First-principles data

Compound & Space group & System & Functional & Remark & Result & experimental value \\
\hline
MgCd$_{2}$HgSe$_{4}$ & Amm2 & - & GGA-PBEsol & doubtful & mean lattice thermal conductivity at 300 K 1.938 W/(m K); mean lattice thermal conductivity at 300 K with a single isotope of each element 1.957 W/(m K) & - \\
B$_{3}$N$_{2}$P & C222 & at 1.5 GPa & PET-MAD-S 1.6 (machine-learned potential) & - & mean lattice thermal conductivity at 300 K 62.68 W/(m K); mean lattice thermal conductivity at 300 K with a single isotope of each element 65.27 W/(m K) & - \\
YVO$_{4}$ & P4/nbm & - & PET-OMat-S (machine-learned potential) & - & mean lattice thermal conductivity at 300 K 4.071 W/(m K); mean lattice thermal conductivity at 300 K with a single isotope of each element 4.074 W/(m K) & YVO4 (I41/amd): thermal conductivity 9.5 W/(m K) (single crystal, along c, undoped, approximate literature average) \\
rock-salt BaTe & - & at 2 GPa & PET-OMAD-S+D3(BJ) (machine-learned potential) & - & mean lattice thermal conductivity at 300 K 12.32 W/(m K); mean lattice thermal conductivity at 300 K with a single isotope of each element 12.57 W/(m K) & - \\
In$_{2}$AlP$_{2}$As & I$\bar{4}$m2 & at 3 GPa & PET-OMAD-S (machine-learned potential) & - & mean lattice thermal conductivity at 300 K 15.03 W/(m K); lattice thermal conductivity across the c axis at 300 K 17.39 W/(m K); mean lattice thermal conductivity at 300 K with a single isotope of each element 15.05 W/(m K) & - \\
InAl$_{5}$N$_{6}$ & P3m1 & - & PET-OMat-S (machine-learned potential) & - & mean lattice thermal conductivity at 300 K 89.51 W/(m K); lattice thermal conductivity across the c axis at 300 K 117.0 W/(m K); lattice thermal conductivity along the c axis at 300 K 34.51 W/(m K); mean lattice thermal conductivity at 300 K with a single isotope of each element 89.86 W/(m K) & - \\
Ga$_{2}$AlSb$_{3}$ & Cmc2$_{1}$ & - & PET-OMat-S (machine-learned potential) & - & mean lattice thermal conductivity at 300 K 23.57 W/(m K); mean lattice thermal conductivity at 300 K with a single isotope of each element 23.97 W/(m K) & - \\
LiNbO3-type ZnGeO3 & R3c & - & r²SCAN & - & mean lattice thermal conductivity at 300 K 11.29 W/(m K); lattice thermal conductivity across the c axis at 300 K 11.10 W/(m K); lattice thermal conductivity along the c axis at 300 K 11.66 W/(m K); mean lattice thermal conductivity at 300 K with a single isotope of each element 11.52 W/(m K) & - \\
Sc$_{2}$AlN$_{3}$ & P$\bar{3}$m1 & +1.6% biaxial strain in the (0001) plane & PET-OMat-S (machine-learned potential) & - & mean lattice thermal conductivity at 300 K 12.51 W/(m K); lattice thermal conductivity across the c axis at 300 K 12.07 W/(m K); lattice thermal conductivity along the c axis at 300 K 13.40 W/(m K); mean lattice thermal conductivity at 300 K with a single isotope of each element 12.52 W/(m K) & - \\
Cd5HgS6 & P3m1 & - & PET-MAD-S 1.6 (machine-learned potential) & - & mean lattice thermal conductivity at 300 K 2.908 W/(m K); lattice thermal conductivity across the c axis at 300 K 3.578 W/(m K); lattice thermal conductivity along the c axis at 300 K 1.566 W/(m K); mean lattice thermal conductivity at 300 K with a single isotope of each element 2.991 W/(m K) & - \\
GaCuO$_{2}$ & C2/m & - & PET-MAD-S 1.6 (machine-learned potential) & - & mean lattice thermal conductivity at 300 K 31.92 W/(m K); mean lattice thermal conductivity at 300 K with a single isotope of each element 32.56 W/(m K) & - \\
Si2Te3S & C2 & - & PET-MAD-S 1.6 (machine-learned potential) & - & mean lattice thermal conductivity at 300 K 3.678 W/(m K); mean lattice thermal conductivity at 300 K with a single isotope of each element 3.784 W/(m K) & - \\
AgAuAl$_{2}$O$_{4}$ & P$\bar{6}$m2 & 1 + 1 superlattice & PET-OMat-S (machine-learned potential) & - & mean lattice thermal conductivity at 300 K 31.73 W/(m K); lattice thermal conductivity across the c axis at 300 K 35.54 W/(m K); lattice thermal conductivity along the c axis at 300 K 24.13 W/(m K); mean lattice thermal conductivity at 300 K with a single isotope of each element 31.93 W/(m K) & - \\
ZnSnP$_{2}$ & P$\bar{4}$m2 & at 2 GPa & r²SCAN & - & mean lattice thermal conductivity at 300 K 55.22 W/(m K); lattice thermal conductivity across the c axis at 300 K 57.35 W/(m K); lattice thermal conductivity along the c axis at 300 K 50.97 W/(m K); mean lattice thermal conductivity at 300 K with a single isotope of each element 66.65 W/(m K) & ZnSnP2 (I-42d) at ambient pressure: thermal conductivity 4.2 W/(m K) (polycrystal, 300 K, flash thermal diffusivity) \\
ordered In$_{0.75}$Ga$_{0.25}$N & P$\bar{4}$3m & - & r²SCAN & - & mean lattice thermal conductivity at 300 K 74.83 W/(m K); mean lattice thermal conductivity at 300 K with a single isotope of each element 76.38 W/(m K) & - \\
Zn$_{5}$CdSe$_{6}$ & P31m & - & PET-OMat-S (machine-learned potential) & - & mean lattice thermal conductivity at 300 K 7.186 W/(m K); lattice thermal conductivity across the c axis at 300 K 6.969 W/(m K); lattice thermal conductivity along the c axis at 300 K 7.619 W/(m K); mean lattice thermal conductivity at 300 K with a single isotope of each element 7.387 W/(m K) & Zn5CdSe6 (alloy, F-43m): thermal conductivity 3.946 W/(m K) (295 K, photopyroelectric diffusivity and effusivity) \\